Q: What does r2SCAN+D3(BJ) give for ordered Si0.5Ge0.5Cl2 in Pmn21, orthorhombic?
A: The theoretical lowest direct bandgap is 2.237 eV.

Task: estimate the PBEsol result for TaMoAs2 in Imm2, orthorhombic (biaxially strained by +1% in the (100) plane).
Answer: N(E) within ~0.2 eV of EF 0.372 states/eV per atom, ⟨vF⟩ 4.596 10⁵ m/s, ħω_p (directional average) 3.655 eV, ρ × λ (directional average) 18.34 10⁻¹⁶ Ω m², E_strain 3.105 meV per atom and mean in-plane stress σ∥ (positive = tensile) 2.970 GPa

Task: estimate the PET-MAD-S 1.6+D3(BJ) (machine-learned potential) result for GaBNP in Pmc21, orthorhombic ([100] axis strained uniaxially by -2.4%).
Answer: E_strain 6.250 meV per atom and uniaxial tensile stress (negative in compression) -7.229 GPa

Task: estimate the PBEsol result for Cs2TeCl4Br2 in I4/mmm, tetragonal.
Answer: lowest zone-centre optic mode frequency (negative when imaginary) 28.98 cm-1, average high-frequency dielectric constant 3.655, direction-averaged n(0) 1.912 and birefringence Δn (ne − no) 0.098

Q: What does HSE06 give for Mo2ZrS3Te3 in P3m1, trigonal (constrained to the Hf2ZrS3Te3 lattice)?
A: The largest on-site spin moment is 2.199 μB.

Task: estimate the r2SCAN result for ordered LiTe0.25S0.75 in P1, triclinic.
Answer: electron effective mass m* 0.39 m₀

Q: What does PET-OMAD-S (machine-learned potential) give for rock-salt ZrN in Fm-3m, cubic ([111] axis strained uniaxially by +1.5%)?
A: The volume per atom is 11.8 Å3/atom.
Experiment gives unstrained ZrN (Fm-3m) a volume of 11.99 Å³/atom (diffraction).

Task: estimate the r2SCAN result for SrPbSeO6 in P312.
Answer: lowest zone-centre optic mode frequency (negative when imaginary) 78.47 cm-1, average high-frequency dielectric constant 3.818, direction-averaged n(0) 1.954 and birefringence Δn (ne − no) -0.313

Q: What does PET-OMat-S (machine-learned potential) give for In3Ga2AlP6 in Pmm2, orthorhombic?
A: The polycrystalline shear modulus in the Voigt-Reuss-Hill approximation is 38.21 GPa, the Hill Young's modulus EH is 96.42 GPa, the polycrystalline Poisson's ratio ν (Hill average) is 0.262, the Vickers hardness (empirical model) is 5.769 GPa, the longitudinal sound speed in the polycrystalline material is 5.374 km/s and the polycrystalline transverse sound velocity is 3.052 km/s.

Q: What does rev-vdW-DF2 give for Mo8NbW in P-1, triclinic?
A: The N(E) within ~0.2 eV of EF is 0.554 states/eV per atom.

Q: What does r2SCAN+D3(BJ)+SOC give for Sb4O2S2TeSe in Cm, monoclinic (+2% uniaxial deformation along [010], cell otherwise fixed)?
A: The theoretical lowest direct bandgap is 1.008 eV.

Q: What does HSE06 give for Na2CdZrO4 in I-4?
A: The volume per atom is 16.2 Å3/atom.

Q: What does r2SCAN give for YNi3Au2 in P6/mmm, hexagonal (remark: without LO-TO splitting)?
A: The highest phonon wavenumber at q = 0 (without LO–TO splitting) is 262 cm-1.

Task: estimate the r2SCAN result for β-MgAgSb.
Answer: formation enthalpy -0.24 eV atom⁻¹

Q: What does r2SCAN give for Zn5NiO6 in C2/m, monoclinic (remark: without LO-TO splitting)?
A: The highest phonon wavenumber at q = 0 (without LO–TO splitting) is 529 cm-1.

Q: What does HSE06 give for Ba3SrCu2O4Se2 in I4mm?
A: The volume per atom is 19.5 Å3/atom.

Task: estimate the r2SCAN+D3(BJ)-ATM result for Sr6S5Se in C2/m.
Answer: formation enthalpy -2.53 eV atom⁻¹

Task: estimate the PBEsol+D3(BJ) result for MgLa2GeO6 in R-3 (+2% uniaxial strain along [11-20]).
Answer: volume per atom 11.5 Å3/atom

Task: estimate the LDA result for ordered In0.5Ga0.5AsO4 in P-1, triclinic (constrained to the InGaSb2O8 lattice) (remark: doubtful: the gap is so narrow that the bands may be crossed or inverted).
Answer: theoretical lowest direct bandgap 0.381 eV

Task: estimate the PBEsol result for Pd5AlGe in P4/mmm (remark: without LO-TO splitting).
Answer: highest phonon wavenumber at q = 0 (without LO–TO splitting) 258 cm-1

Task: estimate the HSE06 result for Y3Ir2Pd in P4/mmm.
Answer: theoretical Eg 0.00 eV

Q: What does r2SCAN give for RhNiAl2 in Fm-3m?
A: The N(E) within ~0.2 eV of EF is 0.591 states/eV per atom and the ⟨vF⟩ is 5.027 10⁵ m/s.

Task: estimate the r2SCAN result for AgCuAl2S4 in I-4, tetragonal.
Answer: lowest zone-centre optic mode frequency (negative when imaginary) 55.79 cm-1 and 300 K lattice thermal conductivity (LTC) transverse to the c axis 2.309 W/mK

Q: What does AM05 give for ordered K0.5Rb0.5NaCdTe2 in C222, orthorhombic (remark: doubtful)?
A: The average high-frequency dielectric constant is 6.106 and the direction-averaged n(0) is 2.471.

Q: What does vdW-DF3-opt1 give for SnSe2 in R-3m, rhombohedral (6 GPa)?
A: The volume per atom is 23.0 Å3/atom.
As measured, SnSe2 (P-3m1) at ambient pressure has a volume of 25.64 Å³/atom (diffraction).

Task: estimate the PBE0 result for BeZn3S4 in R3m (+0.8% uniaxial strain along [1-100]).
Answer: theoretical lowest direct bandgap 4.478 eV

Q: What does PET-OMat-S (machine-learned potential) give for LaAu4 in I4/mmm, tetragonal?
A: The polycrystalline shear modulus in the Voigt-Reuss-Hill approximation is 13.23 GPa, the Hill Young's modulus EH is 37.93 GPa, the elastic constant C11 is 128.1 GPa, the elastic constant C12 is 89.30 GPa, the elastic constant C13 is 74.41 GPa and the elastic constant C33 is 127.1 GPa.

Q: What does r2SCAN give for GaO in F-43m, cubic?
A: The N(E) within ~0.2 eV of EF is 0.347 states/eV per atom, the ⟨vF⟩ is 6.394 10⁵ m/s and the energy relative to the Immm phase is 648.1 meV per atom.

Task: estimate the HSE06 result for Au3N in Pm-3m.
Answer: theoretical Eg 1.24 eV

Q: What does OFR2 give for ordered Ta0.5Nb0.5Co2Al3 in I4/mmm, tetragonal?
A: The volume per atom is 12.9 Å3/atom.

Q: What does r2SCAN give for Al3PSb2 in I-4m2, tetragonal?
A: The a-axis lattice constant is 4.203 Å, the c-axis length is 17.82 Å, the ρ is 3.751 g/cm3, the ⟨dNN⟩ is 2.545 Å, the shortest Al–neighbor distance in the first coordination shell is 2.452 Å and the largest Al–ligand distance in the first coordination shell is 2.639 Å.

Q: What does HSE06 give for B1 AlN (biaxially strained by +1% in the (001) plane)?
A: The theoretical lowest direct bandgap is 7.079 eV.
In experiments on AlN (F-43m), the smallest direct gap is 5.93 eV (film, spectroscopic ellipsometry).